Calculated properties

| compound | space group | system | method | remark | result | experiment |
|---|---|---|---|---|---|---|
| MgCu2SiS4 | Pmn21, orthorhombic | Pd atom occupying a Si lattice site, substitution level 1/4 | r²SCAN | - | substitution energy 2.90 eV | - |
| ZrTi2V2N5(110) surface | I4/mmm, tetragonal | 6.4 Å thick | HSE | doubtful | work function 2.58 eV | - |
| FeCoSi(010) surface | Pnma, orthorhombic | 3.7 Å thick | vdW-DF2 | - | calculated band gap 0.00 eV | - |
| Rb2NiCl5 | I4mm | - | PBEsol+SOC | - | largest spin moment on one atom 0.651 μB; largest orbital moment on one atom, in size 0.091 μB | - |
| Sc2ZrN3(001) surface | Immm, orthorhombic | 4.8 Å thick | r²SCAN | - | work function 2.25 eV | - |
| SiSn | P63mc | - | HSE | - | calculated band gap 0.75 eV | - |
| W2MoCrN4(11-20) surface | P-6m2, hexagonal | 5.6 Å thick | HSE | - | work function 4.42 eV | - |
| InGa5Al2N8 | C222, orthorhombic | - | r²SCAN | - | lattice constant a 9.053 Å; lattice constant b 9.057 Å; lattice constant c 4.525 Å | - |
| vanadium dioxide(R) | - | Fe atom occupying a vanadium lattice site, substitution level 1/8 | HSE | doubtful | net spin moment of the cell 5 μB; largest spin moment on one atom 1.185 μB | - |
| Ba2CuTeO6 | C2/m, monoclinic | neutral missing Ba atom (12-fold site), 40 atoms/cell | HSE | doubtful | calculated widest gap near the Fermi level 1.096 eV | - |
| Pb4Sn2Se5Te | P3m1, trigonal | neutral missing Se atom (site 5 of 5), 36 atoms/cell | HSE | - | calculated widest gap near the Fermi level 0.253 eV | - |
| MgCu2Se2 | R-3m | - | r²SCAN | - | calculated smallest direct gap 0.760 eV | - |
| Hf5ZrRu6 | Cmmm, orthorhombic | - | r²SCAN | - | volume 16.9 Å³/atom | - |
| ScNi4Au | F-43m, cubic | Zn atom occupying a Ni lattice site, with 3.12% zinc | r²SCAN | - | density of states within about 0.4 eV of the Fermi level 0.966 states/eV per atom | - |
| PtCu4Ga(11-20) surface | P-3m1, trigonal | 8.3 Å thick | GGA-PBEsol | - | density of states within about 0.2 eV of the Fermi level 0.347 states/eV per atom | - |
| cadmium cyanamide(11-20) surface | R-3m, rhombohedral | 15.9 Å thick | sX-LDA | - | calculated smallest direct gap 2.888 eV | - |
| Ti4N3 | Cmmm | neutral Ti interstitial, 28-atom cell | HSEsol | - | density of states within about 0.4 eV of the Fermi level 0.367 states/eV per atom | - |
| BaNb5O8 | P4/m, tetragonal | neutral missing Nb atom (4-fold site), 28-atom simulation cell, with respect to the elemental phases | HSE | doubtful: it includes the strain energy of another functional's geometry | formation energy 4.94 eV | - |
| InSb3S6 | Cmc21, orthorhombic | - | rVV10 | - | lowest optical phonon at the zone centre (negative if imaginary) 20.74 cm⁻¹ | - |
| KNa2PO3S | Cm, monoclinic | Sb atom occupying a S lattice site, substitution level 1/4 | GGA-PBEsol | - | substitution energy 3.69 eV | - |
| V2Ga | - | thin (110)-oriented layer, ~11 Å thick, outermost Ga replaced by Ge | GGA-PBEsol | - | mean distance to the nearest neighbour 2.500 Å; height between the outermost atoms 9.271 Å; distance from a replaced site to the nearest atom of the rest of the film 2.651 Å | - |
| Be2MgZnGe4N8 | Pm | - | SevenNet-0 (machine-learned potential) | - | shear modulus (Hill average) 93.97 GPa; Young's modulus (Hill average) 237.6 GPa; highest zone-centre vibration of the computed cell 757.7 cm⁻¹; energy of mixing from BeZnGe2N4 and BeMgGe2N4 in the Ama2 structure -0.943 meV/atom; Poisson's ratio (Hill average) 0.264; longitudinal speed of sound in a polycrystal 7.676 km/s | - |
| Ti2RuB2 | P4/mbm | - | HSE | - | density of states within about 0.4 eV of the Fermi level 0.141 states/eV per atom | - |
| AgIn2Te3I | Cm, monoclinic | Cl atom occupying a Te lattice site (next to 3 In), with 8.33% chlorine | r²SCAN | - | calculated widest gap near the Fermi level 0.422 eV; calculated gap between filled and empty levels 0.000 eV | - |
| Ga4SeSTe4 | Cm, monoclinic | - | r²SCAN | - | bulk modulus 27 GPa | - |
| TiNb5Mo6(001) surface | Immm, orthorhombic | 6.8 Å thick | r²SCAN | - | work function 4.67 eV | - |
| wurtzite-stannite copper zinc germanium sulfide | - | Br atom occupying a S lattice site (site 2 of 3), substitution level 1/16 | GGA-PBEsol | - | net spin moment of the cell 0.926 μB; largest spin moment on one atom 0.166 μB | - |
| Ca2Mg3Ag(10-10) surface | P63/mmc, hexagonal | 5.3 Å thick | GGA-PBEsol | - | work function 3.06 eV | - |
| Mg2GaAl2(001) surface | P2/m, monoclinic | 6.9 Å thick | r²SCAN | - | surface energy 0.88 J/m2 | - |
| In2Au2Sn(010) surface | P21/m, monoclinic | 9.4 Å thick | HISS+SOC | - | calculated band gap 0.00 eV | - |
| Ag4AlGa3Te8 | Cm, monoclinic | - | PET-OMat-S (machine-learned potential) | - | transverse speed of sound in a polycrystal 1.539 km/s; elastic Debye temperature 162.0 K | - |
| rhombohedral bismuth telluride | R-3m, rhombohedral | - | DFT-LDA | - | calculated widest gap near the Fermi level 0.372 eV; calculated gap between filled and empty levels 0.372 eV | band gap 0.15 eV (rhombohedral tetradymite, spectroscopy) |